Calculated properties

| Compound | Space group | System | lab value | Functional | Remark | Result |
|---|---|---|---|---|---|---|
| YLuNb2O8 | P1 | - | - | MACE-MPA-0 (machine-learned potential) | - | mean atomic volume 12 Å^3/atom |
| orthorhombic niobium dioxide | Fddd, No. 70 | - | NbO2 (I41/a): volume = 11.71 Å³/atom (diffraction) | revPBE | - | mean atomic volume 12 Å^3/atom |
| MoRe | R-3m | - | - | PBEsol | - | density of electronic states g(E) within roughly 0.2 eV on either side of the Fermi level 0.912 states/eV per atom; average band velocity magnitude at EF 6.343 10⁵ m/s |
| Re7B3 | P63mc | - | a = 7.5, c = 4.88 Å (hexagonal) | r2SCAN | - | a-axis length 7.503 Å; c-axis lattice parameter 4.886 Å |
| HfZr3O8 | Amm2 | - | - | r2SCAN | - | effective mass of electrons 0.87 m₀ |
| (100)-oriented orthorhombic ordered Si0.5Ge0.5O2 surface | Cmmm, No. 65 | 12.3 Å film | - | PBEsol | doubtful: it includes the strain energy of another functional's geometry | surface energy per unit area 1.3 J m-2 |
| M'-YTaO4 | P2/c | neutral Ta vacancy, 24-atom cell, from the pure elements | - | PET-OMat-S (machine-learned potential) | - | defect formation enthalpy ΔHf 17.1 eV |
| HfZrN2 | P-6m2 | - | - | PBE | - | lowest zone-center optical phonon frequency (negative if imaginary) 149.0 1/cm |
| nickel germanide | - | thin film exposing the (001) face, about 9 Å thick, with Al for the outermost Ge | - | PBEsol | - | vacuum work function 4.1 eV |
| rhombohedral ordered Mg0.5Zn0.5Te | R3m, No. 160 | Al-for-Zn substitution, 1 in 7 | - | MACE-MPA-0+D3(BJ) (machine-learned potential) | - | energy of substitution 0.3 eV |
| rhombohedral NbTaNa2O6 | R3, No. 146 | - | - | PBEsol | doubtful: it includes the strain energy of another functional's geometry | heat of formation -2.6 eV atom⁻¹ |
| tetragonal lithium indium oxide | - | - | - | HSE06@PBE | - | theoretical minimum direct band gap 4.056 eV |
| (11-20)-oriented hexagonal Si2CGe surface | P63mc, No. 186 | 6.9 Å film | - | PET-OMat-S (machine-learned potential) | - | surface energy per unit area 0.3 J m-2 |
| monoclinic Nb3TaPN3 | Pm, No. 6 | - | - | revTPSS | - | density of electronic states g(E) within roughly 0.4 eV on either side of the Fermi level 0.146 states/eV per atom |
| (11-20)-oriented trigonal AlGa2P3 surface | P3m1, No. 156 | 3.8 Å film | - | LDA | - | theoretical Eg 1.8 eV |
| Li6AgZn | R-3m | (10-10) surface, 5.2 Å film | - | PBEsol | - | surface energy per unit area 0.6 J m-2 |
| trigonal WSiC2 | P3m1, No. 156 | - | - | PET-OMat-S (machine-learned potential) | - | mean atomic volume 12 Å^3/atom |
| GaIn2Se3 | - | two-dimensional (2D) nanosheet | - | HSE06 | - | conduction band minimum below the vacuum level 3.5 eV |
| Na2AgIn3S6 | C2/m | - | - | LDA | doubtful: it includes the strain energy of another functional's geometry | mixing enthalpy with respect to R-3m NaInS2 and R-3m AgInS2 -1.129 meV/atom |
| hexagonal CuSrSb | P63/mmc, No. 194 | neutral Cu vacancy, 24-atom cell | - | LDA | doubtful: the average over energy may be far from the value at the Fermi level itself, and can even change the other way | density of electronic states g(E) within roughly 0.4 eV on either side of the Fermi level 0.168 states/eV per atom |
| orthorhombic Sn2ZnO5 | Cmcm, No. 63 | - | - | MACE-MPA-0 (machine-learned potential) | - | heat of formation -1.7 eV atom⁻¹ |
| hexagonal Mn4Sr3BaO12 | P-6m2, No. 187 | - | - | SevenNet-l3i5 (machine-learned potential) | not the ground state | mean atomic volume 13 Å^3/atom |
| AlN | Fm-3m | - | AlN (P63mc): volume = 10.43 Å³/atom (diffraction) | r2SCAN | - | mean atomic volume 8 Å^3/atom |
| HfZrTi2N4 | I-4m2 | V substituting for Ti (site 1 of 2), 1 in 8 | - | PBEsol | - | a-axis length 4.389 Å; c-axis lattice parameter 8.729 Å; average nearest-neighbor distance at the 6-coordinate dopant site 2.175 Å; relative change in mean atomic volume -0.377 % |